Ni5Al in #65 was studied in r2SCAN, where its lattice constant a equals 3.525 Å, its unit-cell edge length b equals 10.50 Å, its lattice parameter c equals 3.504 Å, its theoretical density equals 8.204 g/cc and its average nearest-neighbour interatomic distance equals 2.462 Å.
Ra2AsI in R-3m was studied in HSE06, where its lattice constant a equals 4.973 Å, its lattice parameter c equals 25.80 Å, its theoretical density equals 5.895 g/cc, its average nearest-neighbour interatomic distance equals 3.480 Å and its mean nearest-neighbour (NN) distance of radium for a coordination number of 3 equals 3.359 Å.
infinite-layer SrCuO2 in P4/mmm was studied in r2SCAN, where its lattice constant a equals 3.906 Å, its lattice parameter c equals 3.449 Å, its theoretical density equals 5.780 g/cc, its average nearest-neighbour interatomic distance equals 2.116 Å, its shortest O–neighbor distance in the first coordination shell equals 1.953 Å and its longest O–neighbour distance in the first coordination sphere equals 1.953 Å. Experimentally, SrCuO2 (P4/mmm) has a = 3.926, c = 3.432 Å (powder). Experimentally, SrCuO2 (Cmcm) has a density of 5.32 g/cm³ (single crystal, X-ray density).
Within HSE06, Ba2Bi2O7 in #74 is found to have a lattice constant a of 7.965 Å, a unit-cell edge length b of 11.00 Å, a lattice parameter c of 8.144 Å, a theoretical density of 7.491 g/cc and an average nearest-neighbour interatomic distance of 2.167 Å.
MgHg6Se5Te2 in #160 (biaxially strained by -1.6% in the (0001) plane) was studied in r2SCAN, where its lattice constant a equals 4.371 Å, its lattice parameter c equals 76.94 Å, its theoretical density equals 7.348 g/cc, its average nearest-neighbour interatomic distance equals 2.677 Å, its shortest Mg–neighbor distance in the first coordination shell equals 2.563 Å and its longest Mg–neighbour distance in the first coordination sphere equals 2.737 Å.
Within r2SCAN, Zn3MoO6 in #146 (biaxially strained by -1% in the (0001) plane) is found to have a lattice constant a of 5.131 Å, a lattice parameter c of 13.98 Å, a theoretical density of 6.066 g/cc, an average nearest-neighbour interatomic distance of 1.893 Å, a shortest Mo–neighbor distance in the first coordination shell of 1.817 Å and a longest Mo–neighbour distance in the first coordination sphere of 1.817 Å.
hexagonal FeGe in P6/mmm (-2.4% uniaxial strain along [1-100]) was studied in r2SCAN, where its lattice constant a equals 4.908 Å, its lattice parameter c equals 4.121 Å, its theoretical density equals 7.325 g/cc, its average nearest-neighbour interatomic distance equals 2.470 Å, its shortest Fe–neighbor distance in the first coordination shell equals 2.454 Å and its longest Fe–neighbour distance in the first coordination sphere equals 2.515 Å. In the lab, unstrained FeGe (hexagonal B35 (CoSn type), P6/mmm) shows a = 5.002, c = 4.055 Å.
Within r2SCAN, HfSn3Zr4N2 in #69 is found to have a lattice constant a of 8.675 Å, a unit-cell edge length b of 8.894 Å, a lattice parameter c of 10.09 Å, a theoretical density of 7.911 g/cc and an average nearest-neighbour interatomic distance of 2.424 Å.
Within r2SCAN, HgZn3S2Se2 in #25 is found to have a lattice constant a of 3.966 Å, a unit-cell edge length b of 3.991 Å, a lattice parameter c of 11.43 Å, a theoretical density of 5.680 g/cc and an average nearest-neighbour interatomic distance of 2.405 Å.
Within r2SCAN, Na2MgZrTe4 in #10 is found to have a lattice constant a of 7.391 Å, a unit-cell edge length b of 4.231 Å, a lattice parameter c of 7.838 Å, a theoretical density of 4.791 g/cc, an average nearest-neighbour interatomic distance of 2.999 Å and an angle between the a and c axes of the conventional cell of 108.2 deg.
Hf2TiSe6 in #148 (biaxially strained by -1.5% in the (0001) plane) was studied in r2SCAN+D3(BJ), where its lattice constant a equals 6.291 Å, its lattice parameter c equals 18.56 Å, its theoretical density equals 6.880 g/cc, its average nearest-neighbour interatomic distance equals 2.584 Å, its shortest Ti–neighbor distance in the first coordination shell equals 2.567 Å and its longest Ti–neighbour distance in the first coordination sphere equals 2.567 Å.
BaSn2O3 in #15 was studied in r2SCAN, where its lattice constant a equals 5.691 Å, its unit-cell edge length b equals 10.82 Å, its lattice parameter c equals 8.150 Å, its theoretical density equals 5.595 g/cc, its average nearest-neighbour interatomic distance equals 2.163 Å and its angle between the a and c axes of the conventional cell equals 90.75 deg.
Y6C2NO3 in C2/m (at 6 GPa) was studied in r2SCAN, where its lattice constant a equals 5.966 Å, its unit-cell edge length b equals 10.34 Å, its lattice parameter c equals 5.933 Å, its theoretical density equals 5.969 g/cc, its average nearest-neighbour interatomic distance equals 2.417 Å and its shortest O–neighbor distance in the first coordination shell equals 2.451 Å.
Within r2SCAN, aluminum orthovanadate (AlVO4) in #63 is found to have a lattice constant a of 5.498 Å, a unit-cell edge length b of 8.069 Å, a lattice parameter c of 5.824 Å, a theoretical density of 3.648 g/cc and an average nearest-neighbour interatomic distance of 1.739 Å.
AuIrS2 in R-3m was studied in HSE06, where its lattice constant a equals 3.590 Å, its lattice parameter c equals 20.67 Å, its theoretical density equals 9.787 g/cc and its average nearest-neighbour interatomic distance equals 2.318 Å.
Within HSE06+D3, SrO4Br2 in Ccce is found to have a lattice constant a of 6.105 Å, a unit-cell edge length b of 13.64 Å, a lattice parameter c of 6.022 Å, a theoretical density of 4.125 g/cc and an average nearest-neighbour interatomic distance of 1.844 Å.
Within rVV10, thionyl fluoride (SOF2) in #1 (remark: doubtful) is found to have a lattice constant a of 3.969 Å, a unit-cell edge length b of 4.515 Å and a lattice parameter c of 4.582 Å.
Within r2SCAN, Ti4VPd3 in #123 is found to have a lattice constant a of 2.914 Å, a lattice parameter c of 14.45 Å, a theoretical density of 7.599 g/cc and an average nearest-neighbour interatomic distance of 2.725 Å.
Within r2SCAN, tI16-B2CO (at p = 5 GPa) is found to have a lattice constant a of 3.686 Å, a lattice parameter c of 7.431 Å, a theoretical density of 3.264 g/cc, an average nearest-neighbour interatomic distance of 1.580 Å, a shortest O–neighbor distance in the first coordination shell of 1.645 Å and a longest O–neighbour distance in the first coordination sphere of 1.645 Å.
TaFeNiGa in #119 was studied in r2SCAN, where its lattice constant a equals 4.203 Å, its lattice parameter c equals 5.941 Å, its theoretical density equals 11.56 g/cc, its average nearest-neighbour interatomic distance equals 2.573 Å and its mean nearest-neighbour (NN) distance of gallium for a coordination number of 8 equals 2.573 Å.
Cu2SiO4 in #122 (biaxially strained by +1.6% in the (001) plane) was studied in r2SCAN, where its lattice constant a equals 7.151 Å, its theoretical density equals 4.643 g/cc, its average nearest-neighbour interatomic distance equals 1.721 Å, its shortest Si–neighbor distance in the first coordination shell equals 1.629 Å, its longest Si–neighbour distance in the first coordination sphere equals 1.629 Å and its εzz (z normal to the (001) plane) equals -3.552 %.
Within r2SCAN, MgCd3S3Se in #156 (biaxially strained by -2.4% in the (0001) plane) is found to have a lattice constant a of 4.071 Å, a lattice parameter c of 13.88 Å, a theoretical density of 4.476 g/cc, an average nearest-neighbour interatomic distance of 2.516 Å, a shortest S–neighbor distance in the first coordination shell of 2.467 Å and a longest S–neighbour distance in the first coordination sphere of 2.539 Å.
BaBePH in P3m1 was studied in r2SCAN, where its lattice constant a equals 4.021 Å, its lattice parameter c equals 4.977 Å, its theoretical density equals 4.250 g/cc, its average nearest-neighbour interatomic distance equals 1.926 Å and its mean nearest-neighbour (NN) distance of phosphorus for a coordination number of 3 equals 2.353 Å.
Pb2HgSn3Se6 in C2/m was studied in r2SCAN, where its lattice constant a equals 18.55 Å, its unit-cell edge length b equals 4.334 Å, its lattice parameter c equals 8.737 Å, its theoretical density equals 7.097 g/cc, its average nearest-neighbour interatomic distance equals 2.806 Å and its angle between the a and c axes of the conventional cell equals 105.7 deg.
Within HSE06, bismuth oxysulfide (Bi2O2S) in #164 (biaxially strained by -2% in the (0001) plane) is found to have a lattice constant a of 3.874 Å, a lattice parameter c of 6.904 Å, a theoretical density of 8.919 g/cc, an average nearest-neighbour interatomic distance of 2.467 Å, a shortest Bi–neighbor distance in the first coordination shell of 2.347 Å and a longest Bi–neighbour distance in the first coordination sphere of 2.356 Å.
rutile-type silicon dioxide was studied in PBEsol, where its lattice constant a equals 4.194 Å, its lattice parameter c equals 2.683 Å, its theoretical density equals 4.228 g/cc, its average nearest-neighbour interatomic distance equals 1.768 Å and its mean nearest-neighbour (NN) distance of silicon for a coordination number of 6 equals 1.783 Å. When it is measured, a = 4.178 Å (stishovite, 296 K, X-ray diffraction) and the density is 4.29 g/cm³ (stishovite (rutile structure), 298 K).
Ba2ZrTiO6 in #225 was studied in r2SCAN, where its lattice constant a equals 8.190 Å, its theoretical density equals 6.162 g/cc and its average nearest-neighbour interatomic distance equals 2.181 Å.
Within r2SCAN, MoV4 in #2 is found to have a lattice constant a of 3.018 Å, a unit-cell edge length b of 4.990 Å, a lattice parameter c of 4.991 Å, a theoretical density of 7.267 g/cc, an average nearest-neighbour interatomic distance of 2.590 Å and a mean nearest-neighbour (NN) distance of molybdenum for a coordination number of 8 of 2.598 Å.
MgBiSbF12 in #1 was studied in r2SCAN+D3(BJ), where its lattice constant a equals 5.002 Å, its unit-cell edge length b equals 5.405 Å, its lattice parameter c equals 8.648 Å, its theoretical density equals 4.872 g/cc, its average nearest-neighbour interatomic distance equals 1.936 Å and its shortest F–neighbor distance in the first coordination shell equals 1.852 Å.
In3NAsSb in P3m1 was studied in r2SCAN, where its lattice constant a equals 4.130 Å, its lattice parameter c equals 10.49 Å, its theoretical density equals 5.951 g/cc, its average nearest-neighbour interatomic distance equals 2.447 Å, its shortest In–neighbor distance in the first coordination shell equals 2.162 Å and its longest In–neighbour distance in the first coordination sphere equals 2.740 Å.
Within r2SCAN, CaO2 in C2/c is found to have a lattice constant a of 7.102 Å, a unit-cell edge length b of 3.568 Å, a lattice parameter c of 6.706 Å, a theoretical density of 3.214 g/cc, an average nearest-neighbour interatomic distance of 1.800 Å and an angle between the a and c axes of the conventional cell of 118.8 deg. Measurements on CaO2 (I4/mmm) find a density of 3.23 g/cm³.
LaPtGe3 in #107 (uniaxial [001] strain of -1.5%) was studied in r2SCAN, where its lattice constant a equals 4.559 Å, its lattice parameter c equals 9.708 Å, its theoretical density equals 9.084 g/cc, its average nearest-neighbour interatomic distance equals 2.635 Å, its shortest Ge–neighbor distance in the first coordination shell equals 2.453 Å and its longest Ge–neighbour distance in the first coordination sphere equals 2.661 Å.